lanthanum oxide (La₄O) (Pm3̄m, no. 221) | GGA-PBEsol | formation energy -1.2 eV/atom
intermetallic LaZnGa₂ (R3̄m, no. 166) | AM05 | formation energy -0.5 eV/atom
copper zirconium sulfide (Cu₂ZrS₃) (C2/m, no. 12) | vdW-DF3-opt2 (remark: doubtful: it includes the strain energy of another functional's geometry) | formation energy -1.0 eV/atom
zirconium oxide (Zr₃O) (R3̄c, no. 167) | SevenNet-l3i5 (machine-learned potential) | formation energy -1.4 eV/atom
Ba₂Pd₂TeSe (C2/m, no. 12) | r²SCAN+SOC (remark: doubtful: it includes the strain energy of another functional's geometry) | formation energy -1.4 eV/atom
barium lead zirconium oxide (Ba₃PbZr₂O₉) (P3̄m1, no. 164) | HSE | formation energy -2.8 eV/atom
lanthanum scandium aluminum nitride (LaSc₂Al₃N₆) (P3m1, no. 156) | PET-OMAD-S (machine-learned potential) | formation energy -1.4 eV/atom
ZnIn₂SiN₄ (I4̄2m, no. 121) | MACE-MPA-0+D3(BJ) (machine-learned potential) | formation energy -0.4 eV/atom
intermetallic MoIrPt (I4mm, no. 107) | rSCAN (remark: doubtful: it includes the strain energy of another functional's geometry) | formation energy -0.3 eV/atom
NaCa2CsCl6 (R3) | SCAN (remark: doubtful: it includes the strain energy of another functional's geometry) | formation energy -2.5 eV/atom
In₂Ga₃As₃Bi₂ (R3m, no. 160) | rMS-RPBEl (remark: doubtful: the cell isn't fully relaxed) | formation energy -0.1 eV/atom
In5AlAs6 (P3m1) | PET-OMAD-S (machine-learned potential) | formation energy -0.2 eV/atom
Pb4Cd2Se5S (C2/m) | SevenNet-0 (machine-learned potential) | formation energy -0.5 eV/atom
InAl₂NSb₂ (Imm2, no. 44) | r²SCAN | formation energy -0.3 eV/atom
AlIn₄P₄Sb (P1, no. 1) | GGA-PBEsol | formation energy -0.2 eV/atom
D019 Ti₃Al | GGA-PBEsol | formation energy -0.3 eV/atom; vs experimental value: formation enthalpy = -100 kJ/mol
intermetallic YZnGa (P6₃mc, no. 186) | PET-OMAD-S (machine-learned potential) | formation energy -0.6 eV/atom
wurtzite CdO (P63mc), started as Cmc21 | r²SCAN | formation energy -1.2 eV/atom; vs experimental value: CdO (cubic, Fm-3m): formation enthalpy = -60.86 kcal/mol (298 K)
chalcopyrite BeGeAs₂ | PBEsol+D3(BJ) | formation energy -0.1 eV/atom
Y₂S₂Se (Immm, no. 71) | GGA-PBEsol | formation energy -2.1 eV/atom
InGaAsBi (P4̄m2, no. 115) | PET-OMat-S (machine-learned potential) | formation energy -0.1 eV/atom
In4AlPAs4 (I-4m2) | DFT-LDA (remark: doubtful: it includes the strain energy of another functional's geometry) | formation energy -0.2 eV/atom
ordered Hg₀.₅Cd₀.₅S (Cm, no. 8) | PET-OMat-S (machine-learned potential) | formation energy -0.4 eV/atom
Lu₂HfIr₃Co₃In₃ (Imm2, no. 44) | rev-vdW-DF2 (remark: not the ground state; doubtful: it includes the strain energy of another functional's geometry) | formation energy -0.4 eV/atom